Q: What does PBE+D3(BJ) give for PbSiCl6 [P312]?
A: The volume is 29.6 Å³/atom.

Q: What does MACE-MPA-0 (machine-learned potential) give for orthorhombic barium metaplumbate?
A: The volume is 16.4 Å³/atom.
When BaPbO3 (Imma) is measured, the volume is 15.44 Å³/atom (diffraction).

Q: What does MACE-MPA-0 (machine-learned potential) give for AgKS4Sb2 [C2]?
A: The volume is 29.5 Å³/atom.

Task: estimate the SevenNet-0 (machine-learned potential) result for As4Cd2GeSi [I-4].
Answer: volume 25.7 Å³/atom

Task: estimate the LDA result for RbC8 [P6/mmm].
Answer: volume 13.0 Å³/atom

Task: estimate the PET-OMat-S (machine-learned potential) result for ordered Rb0.5Na0.5 [Pm-3m].
Answer: volume 61.8 Å³/atom

Task: estimate the PBEsol result for BiNbTe4 [Imma].
Answer: volume 32.3 Å³/atom

Q: What does MACE-MPA-0 (machine-learned potential) give for ZrHf3N4 [C2/m]?
A: The volume is 11.8 Å³/atom.

Q: What does PBE give for HfGeSi2N4O2 [P1]?
A: The volume is 14.1 Å³/atom.

Q: What does r²SCAN+D4 give for delafossite CuLaO2?
A: The volume is 18.0 Å³/atom.
When CuLaO2 (R-3m) is measured, the volume is 18.10 Å³/atom (diffraction).

Task: estimate the PET-OMAD-S (machine-learned potential) result for CdPbSSe [R3m].
Answer: volume 23.8 Å³/atom

Q: What does r2SCAN give for In2AlGaP3As [Cm]?
A: The volume is 23.5 Å³/atom.

Task: estimate the PBEsol result for Br2CuLi [Pmn21].
Answer: volume 23.0 Å³/atom

Q: What does PBE+D3(BJ) give for SSeW [Pm]?
A: The volume is 18.6 Å³/atom.

Task: estimate the r²SCAN+rVV10 result for manganese phosphorus trisulfide [C2/m] (remark: not the ground state).
Answer: volume 20.5 Å³/atom

Task: estimate the PBEsol result for Ga3AlO6 [R3].
Answer: volume 9.4 Å³/atom

Q: What does PBE give for B6Ba3Ge2O16 [P-1]?
A: The volume is 12.5 Å³/atom.
As measured, it has a volume of 11.74 Å³/atom (293 K, diffraction).

Q: What does SevenNet-l3i5 (machine-learned potential) give for ordered Zr0.5Ti0.5O2 [C2/m]?
A: The volume is 13.3 Å³/atom.

Task: estimate the PBE+D3(BJ) result for W3MoS7Te [Cm].
Answer: volume 18.4 Å³/atom

Task: estimate the r2SCAN result for V4ON3 [Pm-3m].
Answer: volume 8.7 Å³/atom

Q: What does optB88-vdW give for InSe [R3m]?
A: The volume is 31.2 Å³/atom.

Task: estimate the PBEsol result for diamond (carbon).
Answer: volume 5.6 Å³/atom
Measurements on it find a volume of 5.67 Å³/atom (313 K, diffraction).

Task: estimate the r2SCAN result for ordered In0.5Al0.5As [P-3m1].
Answer: volume 20.7 Å³/atom

Task: estimate the PBE result for thortveitite-type cadmium pyrovanadate.
Answer: volume 14.6 Å³/atom
Measurements on Cd2V2O7 (P-1) find a volume of 12.79 Å³/atom (296 K, diffraction).

Task: estimate the r2SCAN result for Bi4INaO6 [P6/mmm].
Answer: volume 25.5 Å³/atom

Q: What does PBE give for ordered Ta0.4Nb0.6N [Amm2]?
A: The volume is 10.9 Å³/atom.

Task: estimate the PBEsol result for CGeSi4 [P3m1].
Answer: volume 17.1 Å³/atom

Q: What does PBEsol give for MgGeN2 [R-3m]?
A: The volume is 9.5 Å³/atom.

Task: estimate the PET-OMat-S+D3(BJ) (machine-learned potential) result for K3BiS4 [Cmc21].
Answer: volume 28.5 Å³/atom

Q: What does PBE give for layered hexagonal aluminum nitride?
A: The volume is 10.0 Å³/atom.
In experiments on AlN (P63mc), the volume is 10.43 Å³/atom (diffraction).

Q: What does PET-OMat-S (machine-learned potential) give for ferroelectric lithium niobate?
A: The volume is 11.1 Å³/atom.
In the lab, it shows a volume of 10.62 Å³/atom (diffraction).

Q: What does MACE-MPA-0 (machine-learned potential) give for NbO6Sr2Ti [I4/m]?
A: The volume is 12.9 Å³/atom.